Calculated properties

Formula  Space group  Case  Functional  Remark  Result  lab value
In3P2As  I-4m2  -  WC  -  formation enthalpy -0.21 eV atom⁻¹  -
FeNiB2  Pmn2_1  -0.75% uniaxial strain along [100]  DFT-LDA  -  calculated E_gap 0.00 eV  -
Sc3InN4  P2_1/m  -  PET-OMat-S+D3(BJ) (machine-learned potential)  -  formation enthalpy -1.55 eV atom⁻¹  -
Zr2TiGeO8  Cm  -2.4% biaxial strain in the (010) plane  rigid-ion Morse (force field)  doubtful: it relaxed to a cell whose proportions differ from the given one's by over 8%  atomic volume 12.3 Å^3/atom  -
AuTa  P4/mmm  -  DFT-LDA  -  DOS within ~0.2 eV of EF 0.673 states/eV per atom; average band velocity magnitude at EF 6.205 10⁵ m/s  -
Pt2Si3  P6_3/mmc  +2.4% biaxial strain in the (0001) plane  DFT (PBE)  -  cell parameter a 4.034 Å; lattice parameter c 11.95 Å; D_calc 9.357 g/cm³; average nearest-neighbour interatomic distance 2.487 Å; min. Pt–1NN distance 2.434 Å; longest Pt bond length in the first coordination shell 2.726 Å  Pt2Si3 (P63/mmc): a = 3.841, c = 11.924 Å (film, X-ray diffraction)
Li3Sb  Fm-3m  -  revPBE+D3(BJ)  without LO-TO splitting  maximum zone-center phonon frequency (no LO-TO splitting) 412 cm^-1  -
PbSO4  Pmn21  -  HSE06@PBE  -  calculated Eg (direct) 5.464 eV  -
NiAs-type CrSb  -  at 15 GPa  MACE-MPA-0 (machine-learned potential)  -  atomic volume 17.9 Å^3/atom  CrSb (P63/mmc) at ambient pressure: volume = 19.88 Å³/atom (diffraction)
ScNbO4  Cmmm  -  DFT (PBE)  -  electron effective mass 0.87 m_0  -
AgCuS  Cmcm  -2.4% uniaxial strain along [100]  r2SCAN meta-GGA  -  cell parameter a 3.842 Å; unit-cell edge length b 6.861 Å; lattice parameter c 8.320 Å; D_calc 6.161 g/cm³; average nearest-neighbour interatomic distance 2.316 Å; min. Cu–1NN distance 2.251 Å  AgCuS (Cmcm): a = 4.06, b = 6.66, c = 7.99 Å (diffraction, on the paper's own axes); unstrained AgCuS (stromeyerite, Cmcm): density = 6.194 g/cm³ (X-ray density)
SnSi4  Cm  +2.4% biaxial strain in the (001) plane  DFT (PBEsol)  -  atomic volume 23.5 Å^3/atom  -